DFT results

At the hybrid DFT (HSE06) level, the (101) facet of HfCuGe2 [P4/nmm] (3.5-Å-thick slab) shows a calculated VBM–CBM gap of 0.0 eV. When bulk HfCuGe2 (P4/nmm) is measured, the band gap is 0 eV (a metal, no gap).
At the hybrid DFT (HSE06) level, FeCo2B4 [Immm] shows a calculated VBM–CBM gap of 0.0 eV.
At the DFT-PBEsol level, the (100) surface of Ca2Hf3O8 [C2/m] (10.5 Å film) (remark: doubtful: two programs disagree under PBEsol) shows a calculated VBM–CBM gap of 3.3 eV.
At the vdW-DF3-opt2 level, the (10-10) facet of Sr3AuIn3Ge2 [P-62m] (6.5-Å-thick slab) shows a calculated VBM–CBM gap of 0.0 eV.
At the hybrid DFT (HSE06) level, the (110) facet of Mg4AgIn5 [P4/mmm] (4.5-Å-thick slab) shows a calculated VBM–CBM gap of 0.0 eV.
According to hybrid DFT (HSE06), MgSiPAs [I212121] has a calculated VBM–CBM gap of 1.9 eV.
At the HISS level, Co5Pd [P-3m1] shows a calculated VBM–CBM gap of 0.0 eV.
According to HISS, the (001) facet of TaRh2 [Cmcm] (5.8-Å-thick slab) has a calculated VBM–CBM gap of 0.0 eV.
According to HSEsol, the (11-20) surface of EuCdPb [P63mc] (5.0 Å film) (remark: doubtful) has a calculated VBM–CBM gap of 0.3 eV.
At the hybrid DFT (HSE06) level, the (110) facet of AuAgIn [I4mm] (12.6-Å-thick slab) shows a calculated VBM–CBM gap of 0.0 eV.
According to DFT-PBEsol, CsHgBrCl2 [P21/m] has a calculated VBM–CBM gap of 2.6 eV.
At the hybrid DFT (HSE06) level, the (110) facet of Ti2MoPd [Fm-3m] (4.4-Å-thick slab) shows a calculated VBM–CBM gap of 0.0 eV.
At the hybrid DFT (HSE06) level, Sc4SiGe3O14 [R-3m] shows a calculated VBM–CBM gap of 5.5 eV.
According to r²SCAN+SOC, Rb2NbBr2I4 [C2/m] (remark: doubtful: a missing or small moment may come from starting with too little spin, or none) has a calculated VBM–CBM gap of 0.0 eV.
According to DFT (LDA), Sc5RhAu4 [P4/mmm] has a calculated VBM–CBM gap of 0.0 eV.
According to DFT-PBEsol, the (110) facet of Sc5SiS4 [I4/m] (17.5-Å-thick slab) has a calculated VBM–CBM gap of 0.0 eV.